DFT results

According to PBEsol, LuBi2O4Cl in P4/mmm, No. 123 has a shear modulus (Hill average) of 41.90 GPa, a Young's modulus (Hill average) of 106.9 GPa, an elastic constant C11 of 180.8 GPa, an elastic constant C12 of 101.5 GPa and an elastic constant C13 of 32.93 GPa.
According to PET-MAD-S 1.6 (machine-learned potential), NbMoCSi in R3m, No. 160 has a shear modulus (Hill average) of 85.61 GPa, a Young's modulus (Hill average) of 227.4 GPa, an elastic constant C11 of 301.7 GPa, an elastic constant C12 of 144.2 GPa, an elastic constant C13 of 189.2 GPa and an elastic constant C33 of 357.2 GPa.
According to PET-OMat-S (machine-learned potential), MgCdHg3Te5 in Imm2, No. 44 has a shear modulus (Hill average) of 13.48 GPa, a Young's modulus (Hill average) of 35.59 GPa, a Poisson's ratio (Hill average) of 0.320, a longitudinal speed of sound in a polycrystal of 2.844 km/s, a transverse speed of sound in a polycrystal of 1.464 km/s and an elastic Debye temperature of 147.3 K.
Measurements on HfO2 (P21/c) find a shear modulus of 109.2 GPa (powder, sonic resonance at room temperature). Measurements on HfO2 (phase not stated) find a Young's modulus of 220 GPa and a Poisson's ratio of 0.2. According to SevenNet-0 (machine-learned potential), cubic HfO2 in Fm-3m has a shear modulus (Hill average) of 105.7 GPa, a Young's modulus (Hill average) of 276.3 GPa, an elastic constant C11 of 481.9 GPa, an elastic constant C12 of 117.2 GPa, an elastic constant C44 of 72.17 GPa and a Poisson's ratio (Hill average) of 0.307.